Crystal	Space group	System	Theory	V/N [Å3/atom]	expt.
orthorhombic In4As3Bi	Amm2	-	SOGGA	30.2	-
rhombohedral In4AlPSb4	R3m	-	PET-MAD-S 1.6 (machine-learned potential)	31.9	-
tetragonal TiWCu	I4mm	-	HSE06	14.6	-
tetragonal Mg5S4Te	I-4m2	under biaxial strain of +2.25% in the (001) plane	r2SCAN	24.8	-
trigonal Mg5ZnTe6	P-31m	-	PET-MAD-S 1.6 (machine-learned potential)	26.0	-
monoclinic TiPtSSe3	Pm	under biaxial strain of +1.5% in the (100) plane	HSE06+D3(BJ)	19.7	-
CaRu2Zn2B	P4/mmm	-	vdW-DF-cx	15.7	-
tetragonal CaCu2Zn2	I4/mmm	-	PBEsol	16.9	-
hexagonal Ta2Zr2MoP5	P-6m2	-	AM05	16.1	-
trigonal Sn2Ge9Si	P3m1	-	PBEsol	24.5	-
hexagonal HfAuAl	P-6m2	-	MACE-MPA-0 (machine-learned potential)	18.2	-
ScPtPd2	P4/mmm	at 5 GPa	AM05	14.9	-
SrLa2SnO6	R-3	-	PET-OMat-S (machine-learned potential)	16.2	-
rhombohedral Y2TeSe	R3m	-	BEEF-vdW	26.8	-
tetragonal MgCdHgSe3	P-4m2	-	PET-OMAD-S (machine-learned potential)	27.7	-
Hg2SnGeP4	I-4	-	r2SCAN	23.9	-
triclinic CdInAlSe3Te	P1	+1.2% uniaxial strain parallel to [100]	PET-OMat-S (machine-learned potential)	30.3	-
tetragonal Ag2CdZrS4	I-42m	under biaxial strain of -1.5% in the (100) plane	PBEsol	23.5	-
rhombohedral CaLa2Ru	R-3m	-	PET-OMat-S (machine-learned potential)	35.9	-
trigonal lithium niobate	-	-	PET-OMat-S+D3(BJ) (machine-learned potential)	10.7	volume 10.55 Å³/atom (diffraction)
tetragonal Ga2PN	P4/mmm	under biaxial strain of -1.2% in the (001) plane	rev-vdW-DF2	13.4	-
trigonal Al2NP	P3m1	-	LDA	14.7	-
orthorhombic B6N5P	Pmm2	-	SevenNet-0 (machine-learned potential)	6.8	-
rhombohedral La2ScInO6	R-3	-	PBEsol	13.5	-